Simulation summary

| compound | space group | case | experiment | method | remark | result |
|---|---|---|---|---|---|---|
| MgCd5S5Se | P3m1 | - | - | LAK | - | harmonic average of the effective mass of holes over crystal directions 0.525 m_0 |
| VHfSe4 | P-3m1 | under biaxial strain of +2% in the (0001) plane | - | LDA | - | calculated bandgap energy 0.0 eV |
| NiPdCo5 | Cm | under biaxial strain of -1% in the (001) plane | - | EAM (force field) | - | energy relative to the unstrained structure 1.298 meV atom⁻¹; average in-plane stress (tensile positive) -1.805 GPa |
| W6CoPt | P4/mmm | - | - | PBE | - | magnetic moment 0.0 μB per atom |
| LaTiSbO6 | P312 | - | - | SevenNet-l3i5 (machine-learned potential) | - | atomic volume 14 Å^3/atom |
| Al2LuScO6 | P-6m2 | - | - | HSE06 | - | calculated direct gap E_g,dir 4.304 eV |
| Pb5Ge2Si5 | P3m1 | - | - | PBEsol | doubtful: it includes the strain energy of another functional's geometry | formation energy from the elements 0.2 eV/atom |
| RuNiAl2 | P4/mmm | +1.6% biaxial strain in the (001) plane | - | PBEsol | - | density of electronic states g(E) within roughly 0.2 eV on either side of the Fermi level 0.347 states/eV per atom; average band velocity magnitude at E_F 5.309 10⁵ m/s; energy relative to the unstrained structure 6.628 meV atom⁻¹; average in-plane stress (tensile positive) 5.242 GPa |
| γ-P3N5 | Imm2 | -2.4% biaxial strain in the (001) plane | - | PBEsol | - | conduction-band effective mass 0.97 m_0 |
| PdNi6AgIn4 | Pmm2 | - | - | PET-OMat-S (machine-learned potential) | - | atomic volume 17 Å^3/atom |
| gallium mononitride | - | [1-100] axis strained uniaxially by +2% | unstrained GaN (P63mc): volume 11.52 Å³/atom (diffraction) | WC | - | atomic volume 12 Å^3/atom |
| AlInZn2O5 | P6_3/mmc | under biaxial strain of -1% in the (0001) plane | - | r2SCAN | - | lattice strain Δd/d_0 of the (0001) planes 0.827 % |
| GeSnSSe | R3m | - | - | PBEsol | - | atomic volume 23 Å^3/atom |
| AlInN2 | I-42d | - | Al0.5In0.5N (alloy, wurtzite, P63mc): optical gap 2.56 eV (film, sputtered on sapphire, degenerate n-type 10^20-10^21 cm-3, Burstein-Moss shifted) | PBEsol+D3(BJ) | - | calculated direct gap E_g,dir 1.544 eV |
| BaNi2GeSn | I4mm | +1% uniaxial strain along [110] | - | PET-OMat-S (machine-learned potential) | - | atomic volume 22 Å^3/atom |
| Hg2CdTe3 | P3m1 | - | - | PBE | - | lattice parameter a 4.702 angstrom; c-axis length 11.50 angstrom; volumetric mass density 6.761 g/cm3; average nearest-neighbor distance 2.875 angstrom |
| MoTaTe4 | P-6m2 | - | - | LDA | doubtful: it includes the strain energy of another functional's geometry | formation energy from the elements -0.3 eV/atom |
| SiSn | P6_3mc | - | - | r2SCAN+D3(BJ)-ATM | - | bulk modulus 65 GPa |
| HgMgS2 | R3m | under biaxial strain of -1.5% in the (0001) plane | - | r2SCAN | - | calculated bandgap energy 1.2 eV |
| hollandite Ir4KO8 | I4/m | under biaxial strain of -3% in the (001) plane | unstrained Ir4KO8 (I4/m): volume 12.23 Å³/atom (110 K, diffraction) | PBE | - | atomic volume 12 Å^3/atom |
| Pb2MnHfSi2 | C2/m | same cell size and shape as NbMnPb2Si2 | - | PBEsol | - | average nearest-neighbor distance 2.678 angstrom; avg. NN distance at the Hf site (10 neighbors) 2.838 angstrom |
| zinc monoselenide | P6_3/mmc | - | - | PBEsol | - | density of electronic states g(E) within roughly 0.2 eV on either side of the Fermi level 0.056 states/eV per atom; energy relative to zinc blende 162.4 meV atom⁻¹ |
| GeSiO4 | C2 | P = 4 GPa | - | PBEsol | - | lattice parameter a 4.651 angstrom; unit cell dimension b 8.735 angstrom; c-axis length 8.019 angstrom; volumetric mass density 3.359 g/cm3; average nearest-neighbor distance 1.644 angstrom |
| Mn2FeCo | P4/mmm | +2% uniaxial strain along [001] | - | PBEsol | doubtful | total DOS at the Fermi energy 0.901 states/eV per atom |